Calculations on ZnBi in Pbca with PBE yield a volume of 27.8 Å³ per atom. Experiment gives ZnBi (P63mc) a volume of 33.44 Å³/atom (diffraction).
Calculations on beta-GaSe in P63/mmc with PBE+D3(BJ) yield a volume of 24.5 Å³ per atom. When it is measured, the volume is 24.24 Å³/atom (diffraction).
Calculations on anatase-type stannic oxide with r²SCAN yield a volume of 13.6 Å³ per atom. In the lab, SnO2 (P42/mnm) shows a volume of 11.97 Å³/atom (diffraction).
With MACE-MPA-0+D3(BJ) (machine-learned potential), we obtain for Ga₃InTeS₃ in P3m1 a volume of 25.2 Å³ per atom.
Calculations on PdNiGe in Amm2 with PBE yield a volume of 13.9 Å³ per atom.
Calculations on PtNiSi2 in Pmn21 with MACE-MPA-0 (machine-learned potential) yield a volume of 13.8 Å³ per atom.
Calculations on CdHgSTe in P3m1 with SevenNet-l3i5 (machine-learned potential) yield a volume of 31.5 Å³ per atom.
With r²SCAN, we obtain for D023 titanium trialuminide in I4/mmm a volume of 15.5 Å³ per atom.
Calculations on Ge₂Sb₂S₅ in Cm with PBEsol yield a volume of 22.5 Å³ per atom.
Calculations on LaBr₂Cl in Pm with PBEsol yield a volume of 28.7 Å³ per atom.
With PET-MAD-S 1.6 (machine-learned potential), we obtain for Ga₅P₄As in Cm a volume of 20.7 Å³ per atom.
Calculations on Si₂SnGe in P4̄m2 with r²SCAN yield a volume of 24.2 Å³ per atom.
Calculations on GaSc₂YN₄ in P1 with r²SCAN yield a volume of 11.9 Å³ per atom.
Calculations on SiC₂ (silicon dicarbide) in P3̄m1 with PBEsol yield a volume of 9.1 Å³ per atom.
Calculations on cristobalite-type germanium oxide in P4₁2₁2 with PET-OMat-S (machine-learned potential) yield a volume of 15.7 Å³ per atom. As measured, GeO2 (P42/mnm) has a volume of 9.20 Å³/atom (diffraction).
With PBEsol, we obtain for FeCoPtNi in Pmm2 a volume of 11.9 Å³ per atom.
With PBE, we obtain for Ta₂O₅ (tantalum(V) oxide) in Pmmn a volume of 14.2 Å³ per atom. Experiment gives Ta2O5 (Pmmm) a volume of 12.73 Å³/atom (diffraction).
With r²SCAN+D3(BJ), we obtain for WMoN2 in P-3m1 a volume of 9.9 Å³ per atom.
With PET-OMat-S (machine-learned potential), we obtain for CoWP in Pnma a volume of 12.2 Å³ per atom.
With SevenNet-l3i5 (machine-learned potential), we obtain for Ga₂InAs₃ in Imm2 a volume of 25.7 Å³ per atom.
With PBE+D3(BJ), we obtain for WReS₄ in Pm a volume of 17.2 Å³ per atom.
Calculations on Au₂Ba in P6/mmm with PET-OMat-S (machine-learned potential) yield a volume of 29.4 Å³ per atom. In the lab, it shows a volume of 27.44 Å³/atom (diffraction).
With EAM (force field), we obtain for MoW in Cmmm a volume of 15.8 Å³ per atom.
Calculations on PbGeCl₄ in C2/m with PBE yield a volume of 26.7 Å³ per atom.
Calculations on SeS₅ in C2 with MACE-MPA-0+D3(BJ) (machine-learned potential) (remark: doubtful: it relaxed to a cell whose proportions differ from the given one's by over 8%) yield a volume of 27.4 Å³ per atom.
Calculations on Ga₂AlIn₃P₃As₃ in P31m with PET-OMat-S (machine-learned potential) yield a volume of 25.1 Å³ per atom.
With Stillinger-Weber (force field), we obtain for HgCdTe₂ in P3m1 a volume of 33.8 Å³ per atom.
With Stillinger-Weber (force field), we obtain for CdZnS₂ in P4̄m2 a volume of 22.2 Å³ per atom.
With PET-OMat-S+D3(BJ) (machine-learned potential), we obtain for Mo₂S₃Se in Cm a volume of 18.0 Å³ per atom.
Calculations on CoCuAl2 in Pmn21 with EAM (force field) (remark: doubtful: it relaxed to a cell whose proportions differ from the given one's by over 8%) yield a volume of 14.0 Å³ per atom.
Calculations on Sb₂Se₂Te in Cm with LDA yield a volume of 28.0 Å³ per atom. Experiment gives Sb2Se2Te (R3m) a volume of 28.79 Å³/atom (diffraction).
With PET-OMat-S (machine-learned potential), we obtain for PVO₄ in I4̄ a volume of 18.0 Å³ per atom. Measurements on PVO4 (Cmcm) find a volume of 10.65 Å³/atom (diffraction).